First-principles data

fluorite-type AuAl₂ by RPBE => theoretical bandgap energy 0.0 eV [lab value: band gap 0 eV (a metal, no gap)]
pyrochlore Lu₂Zr₂O₇ by MACE-MPA-0 (machine-learned potential) => polycrystalline longitudinal elastic wave velocity v_l 6.138 km/s, speed of sound (shear waves, polycrystal) 3.409 km/s, Debye temperature Θ_D from the average sound velocity 481.0 K
4H hexagonal Ag, sheared by +4.5% between the [0001] and [112̄0] axes by rSCAN => theoretical bandgap energy 0.0 eV [lab value: unstrained Ag (Fm-3m): band gap 0 eV (a metal, no gap)]
HfRe₂ in P6₃/mmc by GGA-PBE => atomic volume 17 Å³ per atom
tetradymite-type Sb₂SeTe₂ in R3̄m, (0001) in-plane biaxial strain of -0.8% by PBE+D3(BJ) => (0001) out-of-plane strain 0.894 %
Tl₄MnInF₉ in Pmc2₁ by r²SCAN => theoretical E_g sampled on the k-grid (possibly larger than the full-zone gap, set to 0 when less than 0.1 eV) 1.74 eV
monoclinic wolframite ScNbO₄ by GGA-PBE (remark: doubtful: it includes the strain energy of another functional's geometry) => formation enthalpy -3.1 eV/atom
MgZnO₂ in P3m1, (0001) in-plane biaxial strain of -2.25% by GGA-PBEsol => ε_s 7
HfO₂ in P4₂/nmc, (110) in-plane biaxial strain of -1% by GGA-PBEsol => lowest zone-center optical phonon frequency (negative if imaginary) 104.8 1/cm
Ga₃AlN₂As₂ in P3m1, at 10 GPa by PET-MAD-S 1.6 (machine-learned potential) => atomic volume 15 Å³ per atom
Ni₂GeSi in Pmc2₁, (001) in-plane biaxial strain of +1.2% by GGA-PBEsol => atomic volume 13 Å³ per atom
Au₃AgIn in P3m1, (0001) in-plane biaxial strain of -2% by PBE+D3 (remark: doubtful) => E_strained − E_unstrained 4.335 meV per atom
HfPtS₂Se₂ in Imm2 by HSE => theoretical E_g^dir 1.328 eV
GeSi₃ in P4̄m2, (100) in-plane biaxial strain of +3% by GFN1-xTB (tight binding) => lowest zone-center optical phonon frequency (negative if imaginary) 108.0 1/cm
NaNO₃ in R32 by GGA-PBE => atomic volume 13 Å³ per atom [lab value: NaNO3 (R-3c): volume 12.48 Å³/atom (293 K, diffraction)]
trigonal Se in P3121, +2% biaxial strain in the (0001) plane by MACE-MPA-0+D3(BJ) (machine-learned potential) (remark: without LO-TO splitting) => maximum zone-center phonon frequency (no LO-TO splitting) 212 1/cm [lab value: unstrained Se (P3221): highest zone-centre phonon 237 cm⁻¹ (Raman-active A1 mode)]